Calculated properties

We ran r2SCAN+U on Na4LiCe3O8 (space group R-3m) and found that its nearest-neighbour bond length d(Ce–O) is 2.28 Å, its nearest-neighbour bond length d(Li–O) is 2.41 Å and its nearest-neighbour bond length d(Na–O) is 2.46 Å.
When the actinium rhodium platinum bromide Ac4RhPtBr2 (space group P2/m) is calculated with r2SCAN+rVV10, the average Bader volume per Ac atom is 29.4 Å³, the average Bader volume per Rh atom is 34.4 Å³, the average Bader volume per Pt atom is 37.2 Å³ and the average Bader volume per Br atom is 39.6 Å³.
We ran r2SCAN+U on the calcium chromium fluoride CaCrF6 (space group Fm-3m) and found that its net magnetization is 0.25 μ_B/atom.
As measured, K2ZrF6 (Cmcm) has a volume of 14.46 Å³/atom (diffraction). When the potassium zirconium fluoride K2ZrF6 (space group Cmcm) is calculated with DFT-r2SCAN, the atomic volume is 14.4 A^3/atom.
When CsRhCdH6 (space group P312) is calculated with DFT-r2SCAN, the distance to the convex hull is 0.0 meV per atom, the cohesive energy of the solid is 2.58 eV/atom and the calculated density is 4.37 g cm⁻³.
When C16H32Co3N6O16S2 (space group P-1) is calculated with r2SCAN+rVV10 shifted to the HSE06 gap, the refractive index for 589 nm light polarised at an angle of 23° to the b-axis is 1.61, the n(589 nm) nearly ⊥ bc is 1.64 and the refractive index at 6° from [001] at a wavelength of 589 nm is 1.69.
When C10H10F6N2Ti (space group Ibam) is calculated with r2SCAN+rVV10 shifted to the HSE06 gap, the energy at which direct absorption first reaches 1 per micrometre is 4.54 eV, the computed optical absorption onset relative to Eg is 0.00 eV, the energy at which direct absorption first reaches 10 per micrometre is 4.54 eV, the direct optical absorption coefficient α at λ = 589 nm is 0.00 per μm and the photovoltaic efficiency limit of a 0.5 μm film from direct optical transitions is 0.0 %.
When the sodium aluminum molybdenum oxide NaAlMo2O8 (space group P-3m1) is calculated with r2SCAN shifted to the HSE06 gap, the ordinary-ray index of refraction at a wavelength of 589 nm is 1.95 and the n (E ∥ c, λ = 589 nm) is 1.99.
When the ytterbium cobalt oxide Yb2Co3O8 (space group C2) is calculated with r2SCAN+U, the number of 5d electrons per ytterbium atom in filled states is 1.1, the centre of gravity of the occupied Yb 5d states with respect to the top of the valence band is -3.70 eV, the number of 4f electrons per ytterbium atom in filled states is 13, the centre of gravity of the occupied Yb 4f states with respect to the top of the valence band is -1.66 eV, the number of 3d electrons per cobalt atom in filled states is 7.1 and the centre of gravity of the occupied Co 3d states with respect to the top of the valence band is -2.63 eV.
We ran DFT-HSE06 on the potassium silver palladium fluoride K2AgPdF6 (space group Fm-3m) and found that its max. abs. magnetic moment per Pd atom (within atomic spheres) is 0.97 μ_B and its max. abs. magnetic moment per Ag atom (within atomic spheres) is 0.21 μ_B.
When Y3Pd2Ag (space group P4/mmm) is calculated with DFT-r2SCAN, the electric field gradient (EFG) Vzz at palladium nuclei is -0.90 ×10²¹ V/m², the Pd-site field-gradient asymmetry parameter is 0.00, the size of the Pd NMR quadrupolar coupling CQ is 14.4 MHz, the highest Pd NQR frequency is 4.31 MHz, the electric field gradient (EFG) Vzz at silver nuclei is 1.47 ×10²¹ V/m² and the Ag-site field-gradient asymmetry parameter is 0.00.
When La2Zn intermetallic (space group Pnma) is calculated with DFT-r2SCAN, the atomic volume is 29.5 A^3/atom.
We ran r2SCAN+rVV10 on the zinc indium fluoride ZnIn2F4 (space group P21/m) and found that its average Bader volume per Zn atom is 10.7 Å³, its average Bader volume per In atom is 24.5 Å³ and its average Bader volume per F atom is 13.8 Å³.
When the palladium bismuth sulfide Pd8Bi2S (space group Immm) is calculated with DFT-r2SCAN, the resistivity × MFP, worst axis is 34.9 ×10⁻¹⁶ Ω m².
Measurements on PtSb2 (Pa-3) find a C11 of 260 GPa (pyrite, single crystal, 298 K, ultrasonic pulse-echo), a C12 of 68 GPa (pyrite, single crystal, 298 K, ultrasonic pulse-echo) and a C44 of 59 GPa (pyrite, single crystal, 298 K, ultrasonic pulse-echo). When pyrite-type PtSb2 (space group Pa-3) is calculated with DFT-r2SCAN, the C11 is 245 GPa, the C12 is 53.8 GPa and the C44 is 57.7 GPa.
We ran DFT-r2SCAN on half-Heusler HfPdSn and found that its E(VB) − E(VB−1) is 0.00 eV.